DFT results

r2SCAN meta-GGA predicts that MgZr2In (100) [I4/mmm] (6.5 Å slab) has a computed band gap of 0.00 eV.
HSE06 hybrid DFT predicts that Sr7CaRu4Ga4 [R3m] has a computed band gap of 0.00 eV.
HSE06 hybrid DFT predicts that ZrAuIn [F-43m] has a computed band gap of 0.69 eV.
HSE06 hybrid DFT gives the (110) surface of TaMoNiAl [F-43m] (4.3 Å film) a computed band gap of 0.00 eV.
HSE06 hybrid DFT gives La8AgGa2 (010) [C2/m] (7.7 Å slab) a computed band gap of 0.00 eV.
HSE06 hybrid DFT gives Ba2SrAg (11-20) [R3m] (6.8 Å slab) a computed band gap of 0.00 eV.
HSE06 hybrid DFT predicts that RbMgIrCl6 (11-20) [P312] (6.3 Å slab) has a computed band gap of 2.36 eV.
HISS gives BiInS3 (001) [Pnma] (6.5 Å slab) a computed band gap of 3.03 eV. In the lab, BiInS3 (Pnma) shows a band gap of 1.3 eV (film, 500 nm, optical absorption).
r2SCAN meta-GGA gives Ti2CrGa2 [P4/mbm] a computed band gap of 0.00 eV.
HSEsol gives CuPtSb (110) [F-43m] (8.6 Å slab) a computed band gap of 0.00 eV.
HSE06 hybrid DFT gives ErFe2B2 [I4/mmm] a computed band gap of 0.00 eV.
HSE06 hybrid DFT gives NiPO4 [I41md] a computed band gap of 2.03 eV.